Simulation summary

With r2SCAN meta-GGA, we obtain for the indium mononitride(10-10) surface (9.2 Å thick layer) a calculated E<sub>g</sub>^dir of 0.489 eV. Experiment gives bulk InN (P63mc) a band gap of 0.7 eV (photoluminescence). Calculations on the (111) surface of vacancy-ordered double perovskite Cs2PbCl6 (Fm-3m) (12.5 Å film) with PBE0@PBE yield a calculated E<sub>g</sub>^dir of 3.409 eV. Calculations on Mg<sub>4</sub>SeTe<sub>3</sub> (P3m1) with DFT-LDA yield a calculated E<sub>g</sub>^dir of 1.647 eV. Calculations on a slab cut parallel to the (110) plane of zinc monoselenide (≈8-Å-thick layer) with PBE0@PBE yield a calculated E<sub>g</sub>^dir of 3.635 eV. With r2SCAN meta-GGA, we obtain for the BaSrBiCl(110) surface (P4/mmm) (13.2 Å thick layer) a calculated E<sub>g</sub>^dir of 0.690 eV. Calculations on Ga<sub>2</sub>AlAs<sub>2</sub>Sb (Pmn2<sub>1</sub>) with vdW-DF-C09 yield a calculated E<sub>g</sub>^dir of 0.565 eV. With B3LYP, we obtain for the LiCuS(11-20) surface (P6<sub>3</sub>/mmc) (9.7 Å thick layer) a calculated E<sub>g</sub>^dir of 3.967 eV. Calculations on a two-dimensional structure of diantimony triselenide (Pnma) (1L nanosheet) with DFT-LDA yield a calculated E<sub>g</sub>^dir of 0.822 eV. When bulk Sb2Se3 (Pnma) is measured, the smallest direct gap is 1.22 eV. Calculations on the In<sub>3</sub>GaTe<sub>4</sub>(100) surface (I-42m) (12.3 Å thick layer) with r2SCAN meta-GGA yield a calculated E<sub>g</sub>^dir of 0.213 eV. Calculations on the (001) surface of CdO (P42/mnm) (5.4 Å film) with r2SCAN meta-GGA yield a calculated E<sub>g</sub>^dir of 0.744 eV. In the lab, bulk CdO (Fm-3m) shows a smallest direct gap of 2.35 eV (295 K). With DFT (PBE), we obtain for Sc2TiSiO7 (Cm) a calculated E<sub>g</sub>^dir of 4.312 eV. Calculations on a two-dimensional structure of ScGe<sub>2</sub>SbS<sub>5</sub> (P3m1) (1L nanosheet) with HSE06 hybrid DFT yield a calculated E<sub>g</sub>^dir of 1.162 eV.